DFT results

1. LiNiLa (P-62m): PBE E_form -0.18 eV atom⁻¹
2. Li2NbOsO6 (R3): SevenNet-0 (machine-learned potential) lowest q = 0 optical phonon frequency ν_opt (minus sign if imaginary) 138.6 cm^-1
3. Y2SmO4Cl (P4/mmm): SevenNet-0 (machine-learned potential) lowest q = 0 optical phonon frequency ν_opt (minus sign if imaginary) -77.94 cm^-1
4. FeSbS4 (Cm): PBE+D3(BJ) shortest bond length from Fe to its first coordination sphere 2.305 Å, first-shell Fe bond distance (max.) 2.329 Å
5. SnCoCuAg (Pmm2): PBE DOS within ~0.2 eV of E_F 0.443 states/eV per atom
6. SiO2 (P6_222), [1-100] axis strained uniaxially by +1%: AM05 average electron effective mass 0.53 m0; vs measured: SiO2 (amorphous): electron mass = 0.5 m_e (film, tunnelling effective mass, thermally grown thin oxide, Fowler-Nordheim tunnelling)
7. Te-I, [1-100] axis strained uniaxially by -4.5%: PBE+D3(BJ) lowest q = 0 optical phonon frequency ν_opt (minus sign if imaginary) 74.51 cm^-1
8. K2SeBr6 (Fm-3m): LDA calculated direct band gap 1.838 eV
9. MnBaSb2 (I4/mmm), (001)-plane biaxial strain: +3%, cell clamped out of plane: MACE-MPA-0 (machine-learned potential) E_strain 14.40 meV/atom, mean in-plane stress (negative in compression) 2.347 GPa
10. CoNiSiS4 (Cm): PBEsol DOS within ~0.2 eV of E_F 0.472 states/eV per atom
11. CoPt4Pd3Si8 (Pm): PET-OMat-S (machine-learned potential) V/N 14.8 Å^3/atom
12. HgCdTe2 (P3m1), (0001)-plane biaxial strain: +1.5%: PBEsol V/N 35.1 Å^3/atom
13. PtSb2 (Pa-3), on the lattice of AuSb2: PET-MAD-S 1.6 (machine-learned potential) (remark: without LO-TO splitting) ω_max(Γ) 180 cm^-1; vs measured: unstrained PtSb2 (Pa-3): highest zone-centre phonon = 202 cm⁻¹ (single crystal, 295 K, far-infrared reflectivity)
14. rock salt GeSe (Fm-3m): PBEsol V/N 21.4 Å^3/atom; vs measured: GeSe (Pnma): volume = 22.57 Å³/atom (diffraction)
15. Al4Te2SeS (P3m1): PBE+D3(BJ) lattice constant a 3.854 Å, unit-cell edge length c 16.46 Å, density 3.720 g cm⁻³, mean nearest-neighbor separation 2.517 Å
16. Ba2ZrPbO6 (P4/mmm): PBE average electron effective mass 0.18 m0
17. MoTe2, sheet, +6% biaxial strain in its plane: revPBE electron work function 4.64 eV
18. Hf2N2Se (P-3m1): SevenNet-0 (machine-learned potential) bulk modulus 165 GPa
19. Li2TeO4 (Cmcm): PBEsol average electron effective mass 0.53 m0
20. AlGa5PAs5 (Pm): PET-OMat-S (machine-learned potential) θ_D from elastic constants 339.8 K
21. Au2KRb (Fm-3m), under an applied pressure of 4 GPa: r2SCAN V/N 27.7 Å^3/atom
22. diamond-cubic Ge (Fd-3m): PBEsol DOS within ~0.2 eV of E_F 0.018 states/eV per atom, Hill-averaged shear modulus G_H 47.92 GPa, aggregate Young's modulus Y (VRH) 116.2 GPa, stiffness matrix element C11 114.4 GPa, stiffness matrix element C12 43.75 GPa, stiffness matrix element C44 58.77 GPa; vs measured: shear modulus = 56.4 GPa (isotropic-solid value), Young's modulus = 130 GPa, C11 = 124 GPa (diamond, 298 K, ultrasound), C12 = 48.3 GPa (single crystal, 298 K, adiabatic), C44 = 67 GPa (cubic, single crystal, 298 K, adiabatic)
23. BiBr (C2/m): PET-MAD-S 1.6+D3(BJ) (machine-learned potential) V/N 35.4 Å^3/atom
24. LuGdO3 (P3m1): PBEsol V/N 13.0 Å^3/atom
25. TiPbBr6, free-standing 2D crystal: LDA directional harmonic mean hole mass ⟨1/m_h*⟩⁻¹ 0.920 m0
26. In2GaAlO6 (P-6m2), -3% uniaxial strain along [11-20]: LDA calculated energy gap 2.05 eV
27. In4P3As (Cm), (010)-plane biaxial strain: +1%, cell clamped out of plane: HSE06@PBE calculated direct band gap 0.853 eV
28. Al2BiLaO6 (I-42m): PET-OMat-S (machine-learned potential) V/N 11.1 Å^3/atom
29. Ga4Se3S (P3m1), (0001)-plane biaxial strain: +1%: PBE+D3(BJ) lattice constant a 3.775 Å, unit-cell edge length c 15.63 Å, density 4.717 g cm⁻³, mean nearest-neighbor separation 2.451 Å, shortest bond length from Ga to its first coordination sphere 2.405 Å, first-shell Ga bond distance (max.) 2.482 Å
30. GeSi3O8 (P2/m), at the lattice parameters of SnSi3O8: r2SCAN0 calculated direct band gap 5.711 eV
31. Cu2AlGaS4 (I-4), -3% biaxial strain in the (001) plane, other dimensions held: PBE directional harmonic mean hole mass ⟨1/m_h*⟩⁻¹ 0.538 m0, E_strain 19.33 meV/atom, mean in-plane stress (negative in compression) -5.842 GPa
32. FePt (Pm-3m), under an applied pressure of 7.5 GPa: EAM (force field) V/N 12.0 Å^3/atom; vs measured: FePt (P4/mmm) at ambient pressure: volume = 13.80 Å³/atom (diffraction)